Simulation summary

Sn$_{2}$Pb$_{3}$Si$_{3}$ (P3m1) | MACE-MPA-0 (machine-learned potential) | energy of formation 0.33 eV per atom
Si3C2Sn (P3m1), -2.4% biaxial strain in the (0001) plane | r2SCAN | density of states within about 0.2 eV of the Fermi level 0.104 states/eV per atom | energy relative to the unstrained cell 13.18 meV/atom | mean in-plane stress, positive in tension -5.566 GPa
HfRuN$_{2}$ (P-6m2) | PBE | density of states within about 0.2 eV of the Fermi level 1.123 states/eV per atom | mean Fermi velocity 2.001 10⁵ m/s
HgPNI$_{2}$ (Amm2), at p = 3 GPa | rev-vdW-DF2 | longest distance from I to its first shell of neighbours 3.010 Å | change in volume -15.69 %
Hf$_{2}$ZrTiO$_{8}$ (Cmm2), -3% uniaxial deformation along [100], cell otherwise fixed | PBE | hole mass (harmonic mean over directions) 1.983 m_e | uniaxial stress, positive in tension -13.98 GPa
2H β-gallium monoselenide | PBEsol+D3(BJ) (remark: without LO-TO splitting) | top optical phonon 313 cm⁻¹ [measured: highest zone-centre phonon 306.4 cm⁻¹ (hexagonal layered (beta), single crystal, Raman scattering)]
GeBiSbS$_{4}$, two-dimensional structure, +4% in-plane uniaxial strain perpendicular to the shortest lattice vector | rev-vdW-DF2 | mean distance to the nearest neighbour 2.668 Å | height between the outermost atoms 9.960 Å | shortest distance from S to its first shell of neighbours 2.502 Å | longest distance from S to its first shell of neighbours 3.172 Å | transverse strain in the plane -1.081 %
HfSi$_{3}$O$_{8}$ (P3m1) | HSE06@PBE | calculated band gap 6.18 eV
beta-lithium aluminide | revPBE | lowest optical phonon at the zone centre (negative if imaginary) 269.2 cm⁻¹
rutile magnesium difluoride (P4$_{2}$/mnm), at p = 10 GPa | GW (G₀W₀@PBE) | calculated band gap 12.07 eV [measured: MgF2 (P42/mnm) at ambient pressure: band gap 12.2 eV]
copper indium oxide (R3m), under uniaxial strain of -1.5% in the [11-20] direction | PBE | lattice constant a 3.498 Å | lattice constant c 16.36 Å | density 6.131 g/cm³ | mean distance to the nearest neighbour 2.058 Å | shortest distance from In to its first shell of neighbours 2.119 Å | longest distance from In to its first shell of neighbours 2.142 Å
Sr4HgCdGe2 (R-3m), -3% biaxial strain in the (11-20) plane | SevenNet-l3i5 (machine-learned potential) | volume 29.5 Å³ per atom
GaAlSb$_{2}$ (R3m), -1% isotropic strain within the (0001) plane | LDA | volume 27.6 Å³ per atom
ReMoS4, sheet | PBEsol | work function 4.53 eV
SiSeI$_{2}$ (C2/m) | rev-vdW-DF2 (remark: doubtful) | lattice constant a 15.16 Å | lattice constant c 10.64 Å
Lu$_{3}$La$_{3}$Ga$_{2}$O$_{10}$ (Fmm2) | PBEsol | energy of formation -2.81 eV per atom